DFT results

Calculations on strontium indate in I4/mmm with r2SCAN+D3(BJ) yield a cell length a of 3.248 Å, a cell length c of 18.19 Å, a mass per unit volume of 6.598 g/cm^3 and a mean nearest-neighbour (NN) spacing of 2.122 Å.
Calculations on Hg3Bi2S2Cl8 in C2/m with r2SCAN+D3(BJ) yield a cell length a of 13.03 Å, a b-axis lattice constant of 7.427 Å, a cell length c of 9.291 Å, a mass per unit volume of 5.681 g/cm^3, a mean nearest-neighbour (NN) spacing of 2.588 Å and a ∠(a, c) of the conventional cell of 117.2 °. Experiment gives Hg3Bi2S2Cl8 (C2/m) a = 12.938, b = 7.383, c = 9.261 Å (on the paper's own axes). Experiment gives Hg3Bi2S2Cl8 (monoclinic) a density of 5.744 g/cm³ (calculated from X-ray cell).
With HSE06, we obtain for Ga<sub>3</sub>Al<sub>5</sub>PAs<sub>7</sub> in Pm (uniaxial strain ∥ [001]: -0.8%) a cell length a of 6.929 Å, a b-axis lattice constant of 4.001 Å, a cell length c of 13.14 Å, a mass per unit volume of 4.162 g/cm^3, a mean nearest-neighbour (NN) spacing of 2.428 Å and a minimum distance from P to its nearest neighbors of 2.371 Å.
With r2SCAN, we obtain for ScTiSnN in P-3m1 a cell length a of 3.224 Å, a cell length c of 13.91 Å, a mass per unit volume of 5.980 g/cm^3 and a mean nearest-neighbour (NN) spacing of 2.366 Å.
Calculations on C<sub>4</sub>H<sub>5</sub>BrN<sub>2</sub>O in P-1 (at p = 2 GPa) with r2SCAN+D3(BJ) yield a cell length a of 6.201 Å, a b-axis lattice constant of 6.780 Å, a cell length c of 6.821 Å, a mass per unit volume of 2.344 g/cm^3, a mean nearest-neighbour (NN) spacing of 1.225 Å and a minimum distance from H to its nearest neighbors of 1.007 Å.
With r2SCAN, we obtain for CsCoS<sub>2</sub> in Immm a cell length a of 5.369 Å, a b-axis lattice constant of 7.181 Å, a cell length c of 12.14 Å, a mass per unit volume of 3.633 g/cm^3, a mean nearest-neighbour (NN) spacing of 2.536 Å and a minimum distance from Co to its nearest neighbors of 2.210 Å.
Calculations on SnSb<sub>2</sub>Te<sub>4</sub> in R-3m (at p = 4.5 GPa) with r2SCAN+rVV10 yield a cell length a of 4.236 Å, a cell length c of 40.13 Å, a mass per unit volume of 6.972 g/cm^3, a mean nearest-neighbour (NN) spacing of 3.006 Å, a minimum distance from Sn to its nearest neighbors of 3.060 Å and a longest Sn–X distance (X = first-shell neighbor) of 3.060 Å. Experiment gives SnSb2Te4 (R-3m) at ambient pressure a = 4.296, c = 41.542 Å (powder X-ray diffraction at room temperature). Experiment gives SnSb2Te4 (trigonal, R-3m) at ambient pressure a density of 6.493 g/cm³ (calculated from lattice parameters).
With r2SCAN, we obtain for dinickel germanide in P4/nmm (-2% (001) biaxial strain) a cell length a of 3.420 Å, a cell length c of 6.065 Å, a mass per unit volume of 8.896 g/cm^3, a mean nearest-neighbour (NN) spacing of 2.319 Å, a minimum distance from Ni to its nearest neighbors of 2.303 Å and a longest Ni–X distance (X = first-shell neighbor) of 2.746 Å.
Calculations on Y<sub>8</sub>C<sub>2</sub>BiPb<sub>3</sub> in Amm2 (+0.8% (001) biaxial strain) with r2SCAN yield a cell length a of 6.877 Å, a b-axis lattice constant of 6.877 Å, a cell length c of 15.95 Å, a mass per unit volume of 6.895 g/cm^3, a mean nearest-neighbour (NN) spacing of 2.670 Å and a minimum distance from Bi to its nearest neighbors of 3.211 Å.
With r2SCAN, we obtain for Pb<sub>7</sub>SSe<sub>4</sub>Te<sub>2</sub> in R-3m a cell length a of 4.420 Å, a cell length c of 75.72 Å, a mass per unit volume of 7.984 g/cm^3 and a mean nearest-neighbour (NN) spacing of 3.100 Å.
Calculations on Ta2Mo3C2N3 in P3m1 with r2SCAN yield a cell length a of 2.926 Å, a cell length c of 14.23 Å, a mass per unit volume of 11.26 g/cm^3 and a mean nearest-neighbour (NN) spacing of 2.187 Å.
Calculations on CaZrSiGeO7 in P1 (-2.4% biaxial strain in the (001) plane) with HSE06 yield a cell length a of 4.672 Å, a b-axis lattice constant of 5.460 Å, a cell length c of 5.685 Å, a mass per unit volume of 4.117 g/cm^3, a mean nearest-neighbour (NN) spacing of 1.756 Å and a minimum distance from Ca to its nearest neighbors of 2.258 Å.
With r2SCAN, we obtain for AlGaB<sub>4</sub> in Immm a cell length a of 3.026 Å, a b-axis lattice constant of 5.242 Å, a cell length c of 6.749 Å, a mass per unit volume of 4.341 g/cm^3 and a mean nearest-neighbour (NN) spacing of 1.968 Å.
Calculations on TiTa<sub>2</sub>Mo<sub>6</sub> in P-31m with r2SCAN yield a cell length a of 7.735 Å, a cell length c of 2.810 Å, a mass per unit volume of 11.24 g/cm^3 and a mean nearest-neighbour (NN) spacing of 2.722 Å.
With r2SCAN, we obtain for Hf3TaAl2C2 in P-3m1 a cell length a of 3.214 Å, a cell length c of 28.41 Å, a mass per unit volume of 10.38 g/cm^3 and a mean nearest-neighbour (NN) spacing of 2.409 Å.
Calculations on Pt<sub>2</sub>B in Pnnm with r2SCAN (remark: doubtful) yield a cell length a of 4.257 Å.